Calculations on K2Ba2W3O12 [P1] with DFT-LDA yield a density of 5.07 g cm⁻³.
Calculations on At17 Ca4 Gd3 [P1] with DFT (r2SCAN) yield a volume of 50.3 Å³/atom.
Calculations on ThS2 [P-3m1] with r2SCAN+rVV10 yield a volume of 29.8 Å³/atom. As measured, ThS2 (Pnma) has a volume of 22.25 Å³/atom (diffraction).
With HSE06+D3, we obtain for Al1 Br3 Fr1 H1 [Pnma] a volume of 33.2 Å³/atom.
With DFT (r2SCAN), we obtain for As2 La1 Li2 Pt2 [R-3m] a total magnetic moment per atom of 0.00 Bohr magnetons per atom.
Calculations on AlAsO3 (aluminum arsenite) [P21/c] with r2SCAN+rVV10 yield a formation enthalpy of -2.26 eV/atom.
With r2SCAN+D4, we obtain for I7 Si1 Ta1 Te1 [C2/m] a density of 5.11 g cm⁻³ and an energy above the convex hull of competing phases of 58 meV per atom.
Calculations on Y2ScGe2 [P4/mbm] with DFT (r2SCAN) yield a total magnetic moment per atom of 0.11 Bohr magnetons per atom.
Calculations on H2 Nb1 O6 U1 [Pc] with r2SCAN+rVV10 yield a total magnetic moment per atom of 0.00 Bohr magnetons per atom.
With DFT (r2SCAN), we obtain for Tl2GaTa3O10 [P1] a total magnetic moment per atom of 0.00 Bohr magnetons per atom.
Calculations on Cs8 Te3 [Pm-3m] with DFT (r2SCAN) yield a formation enthalpy of -0.98 eV/atom.
Calculations on Ba1 Cs2 Eu1 I6 [P31c] with DFT (PBE) yield a volume of 59.2 Å³/atom.
Calculations on Ca2 Ce1 O5 Sc1 [Cmcm] with r2SCAN+U yield a computed bandgap energy of 0.61 eV.
Calculations on Br4 Cl1 Sb1 [P-1] with r2SCAN+D4 yield a density of 4.12 g cm⁻³ and an energy above the convex hull of competing phases of 18 meV per atom.
Calculations on F6 Hg2 Na1 Tl1 [Pmc21] with r2SCAN+rVV10 yield a density of 7.95 g cm⁻³ and a cohesive energy per atom of 2.97 eV/atom.
With DD-RSH-CAM with spin-orbit coupling, we obtain for cubic perovskite cesium calcium fluoride a computed bandgap energy of 12.84 eV.
With DFT (r2SCAN), we obtain for F3 O1 Ru1 [C2] a max. AM spin splitting of 0.19 eV, an average AM spin splitting of 0.055 eV and an altermagnetic (AM) stabilisation energy ΔE = min(E_non-AM) − min(EAM) of 4.4 meV per magnetic atom.
With hybrid DFT (HSE06), we obtain for Cu1 Fe3 O6 [Cm] a computed bandgap energy of 1.45 eV.
Calculations on Cd2 O4 Pd1 [Pbam] with DFT (r2SCAN) yield a total magnetic moment per atom of 0.00 Bohr magnetons per atom.
Calculations on Be2 Mo3 N4 [P-3m1] with DFT (PBE) yield a total magnetic moment per atom of 0.00 Bohr magnetons per atom.
With DFT (r2SCAN), we obtain for Au1 Ga1 Gd1 [Pnma] a Young's modulus of 123 GPa.
With DFT (r2SCAN), we obtain for NaBa2OsO6 [Fm-3m] a density of 6.84 g cm⁻³, an energy above the convex hull of competing phases of -91 meV per atom, a cohesive energy per atom of 5.24 eV/atom and a density of states at the Fermi energy of 0.38 per eV per atom.
Calculations on As1 Ba6 H1 Pb2 [Fm-3m] with r2SCAN+rVV10 yield a total magnetic moment per atom of 0.00 Bohr magnetons per atom.
With vdW-DF3-opt2, we obtain for beta-MgCl2 [P-3m1] a formation enthalpy of -2.09 eV/atom. Experimentally, MgCl2 (R-3m) has a formation enthalpy of -641.32 kJ/mol (298.15 K).